CaCNP (space group R3m) was studied in revPBE, where its volume per atom equals 21 Å3/atom. Within PBE+U, NaCr₄AgO₈ (space group Pmmn, #59) is found to have a volume per atom of 13 Å3/atom. Cu6InSn (space group Pmm2) was studied in r2SCAN, where its volume per atom equals 15 Å3/atom. TiGe (space group P6₃/mmc, #194) was studied in r2SCAN (remark: doubtful), where its volume per atom equals 21 Å3/atom. Ga4PbSi (space group R3m) was studied in vdW-DF-cx, where its volume per atom equals 22 Å3/atom. Within PBEsol, hedenbergite (CaFeSi₂O₆) (under biaxial strain of +2% in the (100) plane) is found to have a volume per atom of 11 Å3/atom. Experimentally, unstrained CaFeSi2O6 (C2/c) has a volume of 11.25 Å³/atom (diffraction). ordered Sc₀.₅Ga₀.₅N (space group Cm, #8) (under biaxial strain of -1.5% in the (001) plane) was studied in LDA, where its volume per atom equals 12 Å3/atom. Within PBE+D3(BJ), NaAgN₂O₄ (space group Cm, #8) is found to have a volume per atom of 14 Å3/atom. Experiment gives NaAgN2O4 (F222) a volume of 14.32 Å³/atom (diffraction). ZrSe₂ (space group P2₁/c, #14) was studied in MACE-MPA-0 (machine-learned potential), where its volume per atom equals 23 Å3/atom. In2GaAlSe6 (space group R3) (-0.5% uniaxial strain along [11-20]) was studied in PET-MAD-S 1.6 (machine-learned potential), where its volume per atom equals 23 Å3/atom. Sr₂CuO₃ (space group Immm, #71) ([010] axis strained uniaxially by -0.75%) was studied in PBE, where its volume per atom equals 15 Å3/atom. When unstrained Sr2CuO3 (Immm) is measured, the volume is 14.54 Å³/atom (diffraction). Zn5S3Se2 (space group I-4m2) was studied in Stillinger-Weber (force field), where its volume per atom equals 21 Å3/atom. Within optB88-vdW, SrPd2Ge2 (space group I4/mmm) is found to have a volume per atom of 21 Å3/atom. rocksalt CsH was studied in PBEsol, where its volume per atom equals 31 Å3/atom. When CsH (Fm-3m) is measured, the volume is 32.40 Å³/atom (diffraction). ordered In₀.₅Al₀.₅P₀.₂₅Sb₀.₇₅ (space group Pmm2, #25) was studied in MACE-MPA-0+D3(BJ) (machine-learned potential), where its volume per atom equals 29 Å3/atom. Cu₂NiSn (space group F4̄3m, #216) was studied in LDA, where its volume per atom equals 13 Å3/atom. Measurements on Cu2NiSn (Fm-3m) find a volume of 13.26 Å³/atom (diffraction). ordered Cd₀.₅Hg₀.₅S (space group Ima2, #46) was studied in PBEsol, where its volume per atom equals 25 Å3/atom. Within PBEsol, InAlN2 (space group P-4m2) is found to have a volume per atom of 13 Å3/atom. SrCa3O4 (space group R-3m) was studied in PBEsol, where its volume per atom equals 14 Å3/atom. Within PBE+D3, MgGa₂N₂ (space group R3̄m, #166) is found to have a volume per atom of 12 Å3/atom. Cd₅Hg₂SeTe₆ (space group Imm2, #44) (under biaxial strain of +1% in the (001) plane) was studied in Stillinger-Weber (force field), where its volume per atom equals 33 Å3/atom. ordered Si₀.₅Ge₀.₅F₄ (space group C2/m, #12) was studied in LDA (remark: doubtful: it relaxed to a cell whose proportions differ from the given one's by over 8%), where its volume per atom equals 11 Å3/atom. Within LDA, ordered Ga₀.₅Al₀.₅As₀.₅Sb₀.₅ (space group P3m1, #156) is found to have a volume per atom of 25 Å3/atom. ordered Sc₀.₅In₀.₅N (space group C2/m, #12) (under biaxial strain of -2.25% in the (001) plane) was studied in PBEsol, where its volume per atom equals 12 Å3/atom. Within PET-MAD-S 1.6 (machine-learned potential), TiTaVSi₆ (space group P2, #3) is found to have a volume per atom of 14 Å3/atom. In₂GeSiO₇ (space group Cm, #8) ([100] axis strained uniaxially by -1.5%) was studied in PBEsol, where its volume per atom equals 12 Å3/atom. Within r2SCAN, GaNbO₄ (space group P2₁/c, #14) is found to have a volume per atom of 10 Å3/atom. In the lab, GaNbO4 (C2) shows a volume of 12.59 Å³/atom (diffraction). Within PBE, Ti₃W₃Al₂C₄ (space group P3̄m1, #164) is found to have a volume per atom of 12 Å3/atom. ordered Sn₀.₅Ge₀.₂₅Si₀.₂₅O₂ (space group Cmm2, #35) (under biaxial strain of -1% in the (001) plane) was studied in MACE-MPA-0 (machine-learned potential), where its volume per atom equals 10 Å3/atom. Within Stillinger-Weber (force field), ordered ZnSe₀.₅Te₀.₅ (space group P3m1, #156) is found to have a volume per atom of 26 Å3/atom. Within PBE, α-PbO2-type TiO₂ is found to have a volume per atom of 10 Å3/atom. Measurements on TiO2 (P42/mnm) find a volume of 10.41 Å³/atom (diffraction). GaAl₂ (space group P3̄m1, #164) (under biaxial strain of +2.4% in the (0001) plane) was studied in PET-OMat-S (machine-learned potential), where its volume per atom equals 17 Å3/atom.